With HSE06, we obtain for the (010) facet of tin bismuth selenide (SnBiSe3) [No. 11] (8.1 Å film) a theoretical VBM–CBM gap of 1.51 eV.

With AK13, we obtain for Nb substituting for Mg in chalcopyrite MgSiP2 [I-42d] (1 in 10) a theoretical widest DOS gap near the Fermi level EF of 1.006 eV and a theoretical ε(lowest unoccupied) − ε(highest occupied) of 0.650 eV. As measured, undoped MgSiP2 (chalcopyrite, I-42d) has a band gap of 2.34 eV (UV-vis-NIR transmittance).

With r2SCAN, we obtain for a Se_N center (site 1 of 3) in scandium hafnium nitride (ScHf5N5) [No. 2] (1 in 15) a unit-cell edge length a of 4.584 Å, a b-axis lattice constant of 5.626 Å, a cell length c of 6.428 Å, an average nearest-neighbor distance at the 6-coordinate dopant site of 2.500 Å and a change in cell volume per atom of 4.071 %.

With optB88-vdW, we obtain for intermetallic Lu2Ni2In(100) [No. 127] (3.6 Å film) a work function φ of 3.02 eV.